Within r²SCAN, Li1 Pt2 Zn1 (R3m, #160) is found to have a volume of 14.2 Å³ per atom.

As1 Ru1 Sc1 (P-62m, #189) was studied in r²SCAN, where its net moment equals 0.00 μB per atom.

Within r²SCAN, Ba1 In1 Rh1 Sn2 (I4mm, #107) is found to have a share of sunlight that a flat surface absorbs of 41 %, a plasmonic quality −ε1/ε2 at 633 nm of 0.52, a reflectance at 633 nm of 57 %, a transmittance of daylight through a film 10 nm thick of 42 %, a contrast of the reflectance between polarisations at 633 nm of 0 points and a mean ε2 of the transitions between bands from 800 to 2500 nm of 38.8.

Within r²SCAN+rVV10, S3 Sb1 Tl3 (R3m, #160) is found to have a volume of 27.6 Å³ per atom.

Co1 Ga1 La2 O6 (R-3, #148) (temperature: 300) was studied in Boltzmann equation in PET-MAD, on a structure that the potential relaxed and DFT didn't, where its share of the lattice thermal conductivity that is tunnelling between modes at 300 K by the Boltzmann equation in a learned potential equals 19 %, its share of the heat-carrying phonons' scattering that is by four-phonon collisions at 300 K by the Boltzmann equation in a learned potential equals 14 % and its free path beyond which half of the heat is carried at 300 K by the Boltzmann equation in a learned potential equals 2.3 nm.

Within r²SCAN, As2 Te3 (P21/c, #14) is found to have a volume of 33.1 Å³ per atom. In experiments on As2 Te3 (C2/m), the volume is 28.35 Å³/atom (300 K, diffraction).

Co3 Lu1 O6 (C2/m, #12) (temperature: 300) was studied in r²SCAN, where its lattice thermal conductivity in its best direction at 300 K by the Boltzmann equation in r2SCAN equals 41.12 W/(m K), its mean lattice thermal conductivity with one isotope of each element at 300 K by the Boltzmann equation in r2SCAN equals 28.55 W/(m K), its share of the heat-carrying phonons' scattering that is by four-phonon collisions at 300 K by the Boltzmann equation in r2SCAN equals 3 % and its free path beyond which half of the heat is carried at 300 K by the Boltzmann equation in r2SCAN equals 33.0 nm.

Al1 La3 S6 (Pnn2, #34) was studied in r²SCAN, of the electrons alone, at long wavelengths, where its refractive index equals 2.579 and its birefringence equals 0.026.